Simulation summary

| crystal | symmetry | case | method | remark | calculated direct gap Eg,dir [eV] | measured |
|---|---|---|---|---|---|---|
| GaAlB2N4 | P3m1 | (11-20) surface plane, t_film = 4.3 Å | PBE0@PBE | - | 3.538 | - |
| TiSiO4 | Cmmm | (010) surface plane, t_film = 6.2 Å | PBE | - | 1.490 | - |
| hexagonal WSi2 | - | - | PBE0 | - | 1.756 | - |
| PbHgTe2 | R3m | - | optB86b-vdW | - | 0.801 | - |
| wurtzite ZnSe | P63mc | (10-10) surface, 7.0 Å film | PBE | - | 1.814 | bulk ZnSe (wurtzite, P63mc): band gap = 2.8 eV (0 K, direct) |
| MgGeO3 ilmenite | - | - | HSEsol | - | 5.778 | MgGeO3 (Pbca): optical gap = 5.68 eV (polycrystal, 295 K, diffuse reflectance) |
| SnPbS2 | P4/mmm | (110) surface, 8.7 Å film | PBE | - | 0.262 | - |
| CdHg2Se3 | P3m1 | (11-20) surface plane, t_film = 8.7 Å | HSE06 | - | 1.554 | - |
| rock-salt MgSe | Fm-3m | (110) surface plane, t_film = 9.7 Å | HSE06@PBE | - | 1.647 | bulk MgSe (zincblende, F-43m): band gap = 4.0 eV |
| KCl | - | thin (110)-oriented layer, thickness ≈ 9 Å, Na substituted for the outermost K | LDA | - | 3.937 | - |
| Bi2BrI5 | Cm | - | HSE06 | - | 2.870 | - |
| LiSbSe2 | Cm | (010) surface plane, t_film = 8.4 Å | LDA | - | 0.164 | - |
| Sb4S3Te3 | Cm | - | HSE06 | doubtful: the step to a band edge, which was taken from another method's bands, may not hold here | 0.175 | - |
| Ga2AlAs2Sb | P3m1 | (11-20) surface plane, t_film = 6.2 Å | HSE06 | - | 0.952 | - |
| Pb2TeS | P4/mmm | (110) surface, 6.3 Å film | r2SCAN | - | 1.137 | - |
| Ge4SSeTe2 | Cm | (010) surface plane, t_film = 10.0 Å | HSE06@PBE | - | 1.131 | - |
| CuPt-ordered GaAlAs2 | R3m | (11-20) surface plane, t_film = 6.1 Å | GLLB-SC | - | 1.225 | - |
| TiSnS4 | - | thin (110)-oriented layer, thickness: approx. 8 Å, indexing: ordered cell, substitution: Se for outermost S | HSE06 | - | 1.329 | - |
| phenacite-type Ge3N4 | - | - | PBEsol+D3(BJ) | - | 1.770 | - |
| Ga3P2As | P3m1 | - | HSE06@PBE | - | 2.106 | - |
| Y2O3 | R-3c | - | HSE06@PBE | - | 6.200 | Y2O3 (cubic bixbyite, Ia-3): optical gap = 5.71 eV (powder, diffuse reflectance) |
| Cd3HgZnTe5 | Cm | - | PBE | - | 0.519 | - |
| alpha-GeSe | - | two-dimensional structure, 2-layer stack | PBE0@PBE | - | 2.116 | GeSe (Pnma): smallest direct gap = 1.52 eV (nanostructure, 4 layers, diffuse reflectance) |
| akimotoite (MgSiO3) | - | (0001) surface plane, t_film = 9.1 Å | PBE | - | 4.172 | bulk MgSiO3 (enstatite, Pbca): band gap = 8.8 eV (300 K, normal-incidence specular reflectance) |
| Cs2SnI6 | Fm-3m | (111) surface, 20.9 Å film | PBE | - | 0.404 | - |
| TaNbWS6 | Cm | sheet, 2 layers | r²SCAN+rVV10 | doubtful: the gap is so narrow that the bands may be crossed or inverted | 0.302 | - |
| rhombohedral Al4C3 | - | (11-20) surface plane, t_film = 6.7 Å | r2SCAN | - | 1.924 | - |
| SnSi3 | R3m | (11-20) surface plane, d_slab = 6.1 Å, hydrogen termination | HSEsol | - | 2.028 | - |
| GaAlSb2 | P3m1 | (11-20) surface, 11.0 Å film | PBE0@PBE | - | 2.157 | - |
| SnSi2Ge3 | Imm2 | (010) surface plane, d_slab = 6.1 Å, hydrogen termination | r2SCAN | - | 1.318 | - |
| cotunnite-type CaH2 | Pnma | - | HSE06@PBE | - | 5.035 | - |
| HfZrS4 | I-4m2 | (100) surface plane, t_film = 5.1 Å | SCAN | - | 1.895 | - |